First-principles data

GeAs4Se8 in F-43m, cubic, neutral vacancy on the Se sublattice, Wyckoff position 16e at (0.12, 0.12, 0.12), Se-rich limit by r2SCAN+rVV10 -> energy of formation 0.83 eV
LaCuS2(001) in P2_1/c, monoclinic, top layer a half-occupied layer of S, then Cu by DFT-r2SCAN -> E_surf 0.61 J/m²
1T'-tantalum ditelluride in C2/m, monoclinic, neutral vacancy on the Ta sublattice, Wyckoff position 2a at (0, 0, 0), Ta-rich limit by r2SCAN+rVV10 -> energy of formation 2.61 eV
CsK2Sb (cesium potassium antimonide) in Fm-3m, cubic, antisite K on the Cs sublattice, under the most favorable growth conditions for the defect by r2SCAN+rVV10 with HSE06 band edges -> formation energy (charge 0, Fermi level at VBM) 0.01 eV
Mn6Ge2B in P-62m, (10-10) surface, ending in Mn over Ge by DFT-r2SCAN -> isotropic part of the surface stress tensor (positive for tension) 1.1 N/m
laurite (ruthenium disulfide), S-site F by DFT-HSE06 -> (0/+) thermodynamic transition level above the valence band edge 1.03 eV, (0/+) thermodynamic transition level below the conduction band edge 0.71 eV
zinc-blende ZnTe in F-43m, cubic, interstitial H (H(i)) diffusion, 1- charge state by DFT-r2SCAN -> 3D migration barrier 1.05 eV
In(SeO3)(OH) in P-1, triclinic, In-site Mg, crystallographic site 2i, (x, y, z) = (0.31, 0.69, 0.49) by DFT-HSE06 -> (+/2+) thermodynamic transition level above the valence band edge 0.29 eV, (+/2+) thermodynamic transition level below the conduction band edge 4.88 eV, (−/+) thermodynamic transition level above the valence band edge 1.04 eV, (−/+) thermodynamic transition level below the conduction band edge 4.12 eV
K2HgO2(110) in I4/mmm, tetragonal, top layer K2HgO2, then K2HgO2 by DFT-r2SCAN -> E_surf 0.23 J/m²
In2Te(01-11) in P-3m1, trigonal, top layer In2Te, then In2Te by r2SCAN+rVV10 -> isotropic part of the surface stress tensor (positive for tension) -0.2 N/m
CoSbS in Pbca, O on S's site, in the growth that favours it most by r2SCAN with HSE06 band edges -> formation energy (charge 0, Fermi level at VBM) 1.79 eV
ordered BaZr0.5Ti0.5O3(100) in Fm-3m, cubic, top layer Ba2O2, then ZrTiO4 and, on the other side, top layer ZrTiO4, then Ba2O2 by DFT-r2SCAN -> average surface energy 1.15 J/m², energy of occupied surface states above the valence band maximum 1.06 eV, directionally averaged mean tensile surface stress f 2.1 N/m
ordered Cu3Ta0.5Nb0.5Se4 in F-43m, cubic, Nb-site Ni, under the most favorable growth conditions for the defect by r2SCAN with HSE06 band edges -> formation energy (charge +1, Fermi level at VBM) 0.27 eV, formation energy (charge 0, Fermi level at VBM) 0.82 eV, formation energy (charge -1, Fermi level at VBM) 2.13 eV, formation energy (charge -2, Fermi level at VBM) 4.12 eV, formation energy (charge -3, Fermi level at VBM) 7.10 eV
K4GeSe4 in P-43n, cubic, Ge-site Cr, Wyckoff position 2a at (0, 0, 0), chemical potentials most favourable to the defect by r2SCAN+rVV10 with HSE06 band edges -> formation energy (charge +2, Fermi level at VBM) -0.24 eV, formation energy (charge +1, Fermi level at VBM) -0.49 eV, formation energy (charge 0, Fermi level at VBM) 0.03 eV, formation energy (charge -1, Fermi level at VBM) 2.49 eV, formation energy (charge -2, Fermi level at VBM) 6.01 eV
HoRh(111) in Pm-3m, cubic, top layer Ho, then Rh by DFT-r2SCAN -> work function φ 2.64 eV
RuNb3S6(10-11) in P6_322, hexagonal, top layer S, then Nb, S, S, Nb, S, S, Nb, S and Ru by DFT-r2SCAN -> work function φ 4.58 eV
Ba3Sb4(100) in Fdd2, orthorhombic, top layer 2 Sb, then 3 Ba, from the bulk band edges by DFT-HSE06 -> ionization energy 3.84 eV
Mg3Ga2S6 in R3, (11-20) surface, ending in Ga2S3 over S, from the bulk band edges by DFT-HSE06 -> electron affinity 3.80 eV
Na5Hf2F13 in C2/m, monoclinic, Na-site Pr, position 2a, x/a = 0, y/b = 0, z/c = 0 by r2SCAN with HSE06 band edges -> unpaired electron count excluding 4f shells at charge +2 0.00, unpaired electron count excluding 4f shells at charge +1 1, unpaired electron count excluding 4f shells at charge 0 0.00, unpaired electron count excluding 4f shells at charge -1 1
LaCuSb2(001) in P4/nmm, tetragonal, top layer La, then Sb by r2SCAN+rVV10 -> work function φ 2.20 eV
ordered In0.75Ga0.25P in P-43m, cubic, antisite P on the Ga sublattice by DFT-HSE06 -> (+/2+) thermodynamic transition level above the valence band edge 1.05 eV, (+/2+) thermodynamic transition level below the conduction band edge 0.52 eV, (0/+) thermodynamic transition level above the valence band edge 1.11 eV, (0/+) thermodynamic transition level below the conduction band edge 0.46 eV
Na4SnO4 in P-1, (011) surface, ending in Na over NaO, from the bulk band edges by DFT-HSE06 -> ionization energy 5.54 eV
Pb6O4(BO3)(NO3) in Pmmn, (001) surface, ending in 2 O over N by r2SCAN+rVV10 -> calculated band gap at the surface 2.39 eV
Ga0.5Al1.5O3 in R-3c, rhombohedral, randomly mixed alloy by DFT-HSE06 -> calculated E_gap with SO coupling 6.81 eV, calculated direct gap E_g^dir 6.87 eV, calculated bowing constant of the band gap 2.66 eV [experiment: Ga0.5Al1.5O3 (alloy, R-3c): band gap 7.88 eV (film, XPS energy-loss onset)]